DFT results

compound	space group	case	theory	remark	calculated band gap [eV]	lab value
ScPdAuZn	No. 216	(110) slab, 9.0 Å film	HISS+SOC	-	0.00	-
Ba2CaWO6	Fm-3m	(110) surface, 8.9 Å film	PBEsol	-	2.52	bulk Ba2CaWO6 (I4/m): optical gap = 3.6 eV (at room temperature, from the onset of optical absorption)
La3GaSi	No. 11	-	HSEsol+SOC	-	0.00	-
ordered SnSTe0.75Se0.25	No. 6	-	HSE06+D3(BJ)	-	0.00	-
BiAlO3	No. 62	(100) slab, 10.8 Å film	PBEsol	-	2.41	-
In2GaAsSb2	No. 119	-	mBEEF	-	0.00	-
Ta2Al	No. 141	(001) slab, 12.9 Å film	HSE06	-	0.00	bulk Ta2Al (P42/mnm): band gap = 0 eV (metallic, no gap)
Li2CdGeSe3Te	No. 8	-	GW (G₀W₀@r2SCAN)	-	2.40	-
CaIn2Ir4Sn4	-	thin (001)-oriented layer, about 14 Å thick (on the ordered crystal's own axes), with Si for the outermost Sn	HSE06	-	0.00	-
CrRu5Al4	No. 123	(110) slab, 4.2 Å film	r2SCAN+rVV10	doubtful	0.00	-
NaLiTe	No. 62	(100) slab, 11.4 Å film	TASK	-	3.70	-
RbKCuAs	No. 40	-	DD-r2SCANH	-	2.24	-
Ba4GaO	Pmn21	(110) surface, 12.4 Å film	HSE12s	-	0.00	-
Pb2SSe	I41/amd	(110) surface, 8.5 Å film	HSEsol	-	1.79	bulk PbS0.5Se0.5 (alloy, Fm-3m): band gap = 0.33 eV (300 K)
Ir4Rh3	No. 69	-	rev-vdW-DF2	-	0.00	-
MnAuAg	No. 107	(110) slab, 7.1 Å film	HSEsol	-	0.00	-
Na3Ce2C4O12F	P63/mmc	-	PBEsol	-	0.00	-
Ca3PBrCl2	P4/mmm	-	LC-ωPBE	-	7.47	-
Li2SiSe3	No. 36	-	HSE06	-	3.24	-
Ba4Ca8AlPb3	No. 8	-	r2SCAN+rVV10	-	0.00	-
Ru2OsP12	No. 1	-	MGGAC	-	1.75	-
CoPTe	No. 61	-	HSEsol	-	0.88	-
Ru5NiPt2	No. 12	-	SOGGA11	-	0.00	-
Y3ScC2Se2	No. 156	-	HISS	-	0.74	-
NiSe	No. 164	2D form, 4 layers	HSE06	-	0.00	-
MgO2	Pa-3	(110) surface, 6.8 Å film	HSE06	-	4.30	MgO2 (Pa-3): optical gap = 4.41 eV (nanostructure, UV-Vis absorption)
CePd2Si2	-	thin (100)-oriented layer, about 8 Å thick, with La for the outermost Ce	HSE06	-	0.00	-
ordered PtSe1.5Te0.5	No. 12	2D form, 2 layers	rVV10	doubtful: the gap is so narrow that the bands may be crossed or inverted	0.04	-
ordered Mg0.25Cd0.5Zn0.25S	No. 111	-	HSE06	-	2.85	-
Fe8Co2Si	No. 12	(100) slab, 13.7 Å film	HSE06	-	0.00	-
Ni2In3Sb	No. 42	-	HSE06	-	0.00	-
Mg3La3Au2In	No. 189	-	HSE06	-	0.00	-